{"compound": "TiO2(B)", "space_group": "C2/m", "system": "(100) surface, 17.5 Å film", "method": "vdW-DF-cx", "remark": "doubtful: a label or description may not fit the structure that was computed", "calculated smallest direct gap [eV]": 1.969, "lab value": "bulk TiO2 (anatase, I41/amd): smallest direct gap 3.5 eV"}
{"compound": "monoclinic Hf₂SnS₆", "space_group": "C2/m", "system": "2D sheet, 1 layer thick", "method": "PBEsol", "calculated smallest direct gap [eV]": 1.570}
{"compound": "BiInSb4Te9", "space_group": "Cm", "system": "sheet, 2 layers", "method": "PBEsol+D3(BJ)", "calculated smallest direct gap [eV]": 0.479}
{"compound": "rhombohedral AlB₃P₂As₂(112̄0) slab", "space_group": "R3m", "system": "3.4 Å thick", "method": "LDA", "calculated smallest direct gap [eV]": 1.472}
{"compound": "InP", "system": "slab model of the (110) surface, thickness ≈ 10 Å", "method": "PBE+D4", "calculated smallest direct gap [eV]": 1.088}
{"compound": "cubic Mg₃P₂(111) slab", "space_group": "Pn3̄m", "system": "13.8 Å thick", "method": "r²SCAN", "calculated smallest direct gap [eV]": 1.677, "lab value": "bulk Mg3P2 (Ia-3): band gap 1.6 eV (approximate value)"}
{"compound": "orthorhombic GeSi₃(010) slab", "space_group": "Pmc2₁", "system": "6.7 Å layer with hydrogen surface passivation", "method": "HSE06@PBE", "calculated smallest direct gap [eV]": 1.743}
{"compound": "trigonal LaYO₃(112̄0) slab", "space_group": "P3m1", "system": "7.6 Å thick", "method": "HSE06@PBE", "calculated smallest direct gap [eV]": 4.532}
{"compound": "cubic SrH₂(111) slab", "space_group": "Fm3̄m", "system": "10.2 Å thick", "method": "PBEsol", "calculated smallest direct gap [eV]": 2.766}
{"compound": "Ga2AlAs3", "space_group": "P3m1", "system": "(11-20) surface, 8.0 Å film", "method": "PBEsol", "calculated smallest direct gap [eV]": 1.394}
{"compound": "ScSnSe2I", "space_group": "I-4m2", "system": "(100) surface, 6.8 Å film", "method": "PBE", "calculated smallest direct gap [eV]": 0.698}
{"compound": "BiSbSeTe2", "space_group": "R3m", "system": "sheet, 3 layers", "method": "PBE0@PBE", "calculated smallest direct gap [eV]": 0.873}
{"compound": "CuPt-ordered In₂PAs", "space_group": "R3m", "method": "HSE06", "calculated smallest direct gap [eV]": 0.866}
{"compound": "rhombohedral K₄ZnP₂(112̄0) slab", "space_group": "R3̄m", "system": "11.3 Å thick", "method": "HSE06", "calculated smallest direct gap [eV]": 1.114}
{"compound": "Ge4SSe3", "space_group": "Pmc21", "method": "r²SCAN", "calculated smallest direct gap [eV]": 1.033}
{"compound": "vacancy-ordered double perovskite Cs₂SnCl₆(111) slab", "system": "6.2 Å thick", "method": "HSE06@PBE", "calculated smallest direct gap [eV]": 4.218, "lab value": "bulk Cs2SnCl6 (cubic vacancy-ordered double perovskite, Fm-3m): optical gap 3.97 eV (powder, UV-visible reflectance/absorption)"}
{"compound": "3C-GaP", "method": "PBEsol", "calculated smallest direct gap [eV]": 1.773, "lab value": "smallest direct gap 2.8 eV"}
{"compound": "rhombohedral ScAlN₂", "space_group": "R3̄m", "method": "WC", "calculated smallest direct gap [eV]": 2.499}
{"compound": "orthorhombic Sb₂Se₃", "space_group": "Pnma", "system": "2D sheet, 1 layer thick", "method": "HSE06@PBE", "calculated smallest direct gap [eV]": 1.363, "lab value": "bulk Sb2Se3 (orthorhombic, Pnma): smallest direct gap 1.17 eV (298 K)"}
{"compound": "orthorhombic CsSrCl₃(110) slab", "space_group": "Cmcm", "system": "12.4 Å thick", "method": "HSE06@PBE", "calculated smallest direct gap [eV]": 6.072}
{"compound": "CuAlTe2", "space_group": "I-42d", "system": "(110) surface, 6.5 Å film", "method": "PBE", "calculated smallest direct gap [eV]": 0.418, "lab value": "bulk CuAlTe2 (I-42d): band gap 2.06 eV"}
{"compound": "trigonal MgGeN₂(112̄0) slab", "space_group": "P3m1", "system": "4.8 Å thick", "method": "HSE06", "calculated smallest direct gap [eV]": 1.990, "lab value": "MgGeN2 (Pna21): band gap 4.28 eV (film, optical transmittance)"}
{"compound": "InSbSe3", "space_group": "R3m", "system": "sheet, 1 layer", "method": "HSE06@PBE", "calculated smallest direct gap [eV]": 1.714, "lab value": "bulk InSbSe3 (Pnma): band gap 0.92 eV (optical measurement)"}
{"compound": "chalcopyrite ZnSnP₂", "space_group": "I4̄2d", "method": "PBEsol+D3", "calculated smallest direct gap [eV]": 0.805, "lab value": "band gap 1.45 eV (chalcopyrite)"}